L12 FeNi3 | GGA-PBE | net spin moment: 1.18 μB/atom [lab value: saturation moment per atom = 1.22 μB (single crystal, 300 K, atomically ordered, volume magnetization)]
EuCd2Sb2 (P-3m1), at 6 GPa | GGA-PBE | net spin moment: 1.40 μB/atom [lab value: EuCd2Sb2 (trigonal layered, CaAl2Si2 type, P-3m1) at ambient pressure: saturation moment per atom = 1.39 μB (single crystal, 1.8 K, SQUID magnetization)]
Cu2Pb3CdO6 (P4mm) | LDA | net spin moment: 0.00 μB/atom
ZrFe6Ge6 (P6/mmm) | LDA (VWN) | net spin moment: 0.70 μB/atom